DFT results

LDA predicts that CuSn$_{4}$ (space group Ccce, orthorhombic) (-1% biaxial strain in the (001) plane) has an energy relative to the unstrained structure of 2.190 meV atom⁻¹ and a mean biaxial stress (tension positive) of -1.274 GPa. PBE predicts that YSeH (space group P$\bar{6}$m2, hexagonal) has an average electron effective mass of 0.26 m0. PBE predicts that La$_{2}$TiBiO$_{6}$ (space group R3, rhombohedral) (at 4 GPa) (remark: doubtful: the run may have ended in a false, metastable or unconverged electronic or spin state) has a maximum site-projected spin moment of 0.000 Bohr magnetons. HSE06@PBE gives ordered In$_{0.125}$Al$_{0.875}$N (space group P4/mmm, tetragonal) (+3% biaxial strain in the (001) plane, other dimensions held) a computed E$_{g}$ of 3.39 eV. PET-MAD-S 1.6 (machine-learned potential) gives Ga$_{3}$SbAs$_{2}$ (space group Imm2, orthorhombic) a G$_{VRH}$ of 36.80 GPa and a VRH-averaged elastic modulus E of 91.10 GPa. LDA (VWN) predicts that MnFe$_{2}$Ni$_{9}$ (space group P4/mmm, tetragonal) has a total magnetic moment per atom of 1.18 μB per atom. PET-OMAD-S+D3(BJ) (machine-learned potential) gives Cs$_{3}$YBr$_{6}$ (space group Fm$\bar{3}$m, cubic) (at 3 GPa) a mean atomic volume of 37.5 Å^3/atom. PET-OMAD-S (machine-learned potential) predicts that ordered CuS$_{0.75}$Se$_{0.25}$ (space group P3m1, trigonal) has a min. optical phonon freq. at Γ (imag. as negative) of 42.57 cm^-1. PET-MAD-S 1.6+D3(BJ) (machine-learned potential) gives Ga$_{3}$PAs$_{2}$ (space group P3m1, trigonal) (P3m1 order with 33% unlike pairs) a relative energy taking the P3m1 atomic ordering with 17% unlike-species pairs as zero of 1.360 meV atom⁻¹. PET-OMat-S (machine-learned potential) predicts that ordered SnS$_{0.2}$Te$_{0.8}$ (space group I4/mmm, tetragonal) has a mean atomic volume of 31.4 Å^3/atom. PW91 gives corundum-type rhodium sesquioxide a hole effective mass (harmonic mean over directions) of 2.242 m0. MACE-MPA-0 (machine-learned potential) gives Pb2ZrRuO6 (space group Fm-3m) a ΔE$_{f}$ of -1.85 eV atom⁻¹. HSE06@PBE predicts that InGaP2 (space group Fdd2) has a computed E$_{g}$ of 1.98 eV. Experimentally, Ga0.5In0.5P (alloy, F-43m) has a band gap of 1.9 eV (298 K, direct, disordered, lattice-matched to GaAs, spectroscopic ellipsometry). HSE06 predicts that ZrSi$_{3}$O$_{8}$ (space group P3, trigonal) (on the lattice of TiSi3O8) has a computed E$_{g}$ of 6.85 eV. HSE06@PBE predicts that W2Mo2S5Se3 (space group Pm) (-2.4% uniaxial strain along [100]) has a computed E$_{g}$ of 1.27 eV. optB88-vdW gives CLYC (cesium lithium yttrium chloride) (+1% uniaxial strain along [110]) a mean atomic volume of 28.7 Å^3/atom. Measurements on unstrained Cs2LiYCl6 (Fm-3m) find a volume of 28.82 Å³/atom (diffraction). PBE predicts that zinc-blende ZnS (space group F-43m) has a computed E$_{g}$ of 2.16 eV. In experiments on ZnS (F-43m), the band gap is 3.54 eV (β, 300 K). PET-MAD-S 1.6+D3(BJ) (machine-learned potential) predicts that alpha-lead monoxide (space group P4/nmm, tetragonal) has a min. optical phonon freq. at Γ (imag. as negative) of 85.36 cm^-1. PBE+D2 predicts that gamma-trisilicon tetranitride (space group Fd$\bar{3}$m, cubic) (remark: doubtful: it includes the strain energy of another functional's geometry) has a total-energy difference E − E_P31c of 95.48 meV atom⁻¹. PBE gives B2 HfCo (remark: doubtful) a density of electronic states g(E) within roughly 0.2 eV on either side of the Fermi level of 0.837 states/eV per atom, an avg. Fermi velocity v$_{F}$ of 3.683 10⁵ m/s, a spin polarization near the Fermi level of 3.25 % and a VRH-averaged elastic modulus E of 162.4 GPa. WC predicts that silicon dioxide (SiO$_{2}$) (space group Ima2, orthorhombic) (+2% biaxial strain in the (001) plane, other dimensions held) (remark: doubtful) has a hole effective mass (harmonic mean over directions) of 4.180 m0. PBE+U predicts that Bi$_{2}$Co$_{4}$O$_{9}$ (space group Pbam, orthorhombic) has a unit-cell parameter a of 7.706 Å, a b-axis length of 8.347 Å and a unit cell dimension c of 5.878 Å. PET-OMat-S (machine-learned potential) predicts that ordered Cd$_{0.5}$Zn$_{0.5}$Se$_{0.5}$Te$_{0.5}$ (space group P3m1, trigonal) (+1% biaxial strain in the (0001) plane, other dimensions held) (remark: without LO-TO splitting) has a maximum zone-center phonon frequency (no LO-TO splitting) of 167 cm^-1. PBE+D3(BJ) predicts that ordered BiTe$_{0.5}$Se$_{0.5}$ (space group P3m1, trigonal) (+2% biaxial strain in the (0001) plane, other dimensions held) has an energy relative to the unstrained structure of 7.771 meV atom⁻¹ and a mean biaxial stress (tension positive) of 1.910 GPa. PBE gives cobalt monoaluminide (CoAl) (space group R$\bar{3}$m, rhombohedral) (spins alternating (11-20) planes) a D$_{calc}$ of 5.833 g/cm³ and a mean nearest-neighbour distance of 2.488 Å. As measured, CoAl (cubic, Pm-3m) has a density of 6.04 g/cm³ (theoretical density). PBEsol predicts that Y$_{2}$GeSiO$_{7}$ (space group Cm, monoclinic) (+2% uniaxial strain along [001], other dimensions held) has a mean nearest-neighbour distance of 1.790 Å, a shortest Y nearest-neighbour distance of 2.214 Å and a longest Y–neighbour distance in the first coordination sphere of 2.339 Å. r2SCAN predicts that Sc$_{2}$InP$_{3}$ (space group P$\bar{6}$m2, hexagonal) has a D$_{calc}$ of 4.129 g/cm³, a mean nearest-neighbour distance of 2.690 Å, a unit-cell parameter a of 3.788 Å, a unit cell dimension c of 9.633 Å and a mean distance d$_{avg}$ of the 6 nearest atoms from the In site of 2.762 Å. LDA predicts that ZrSiO4 (space group F-43m) (-0.5% biaxial strain in the (110) plane) has a min. optical phonon freq. at Γ (imag. as negative) of -39.29 cm^-1. PBE gives Zr$_{4}$Mn$_{2}$C (space group Fd$\bar{3}$m, cubic) a unit-cell parameter a of 12.41 Å. SCAN gives Ge3Sn (space group Cm) a density of electronic states g(E) within roughly 0.4 eV on either side of the Fermi level of 0.069 states/eV per atom. PET-OMat-S (machine-learned potential) predicts that PbSi$_{9}$ (space group R3m, rhombohedral) (remark: without LO-TO splitting) has a maximum zone-center phonon frequency (no LO-TO splitting) of 490 cm^-1. PBEsol predicts that 19H-SiC (space group P3m1) (+1.5% uniaxial strain along [0001]) has a unit-cell parameter a of 3.076 Å, a unit cell dimension c of 48.59 Å, a D$_{calc}$ of 3.177 g/cm³, a mean nearest-neighbour distance of 1.889 Å, a shortest C nearest-neighbour distance of 1.889 Å and a longest C–neighbour distance in the first coordination sphere of 1.916 Å. When unstrained SiC (19H, P3m1) is measured, a = 3.08, c = 47.85 Å. When unstrained SiC (α (hexagonal), P63mc) is measured, the density is 3.211 g/cm³.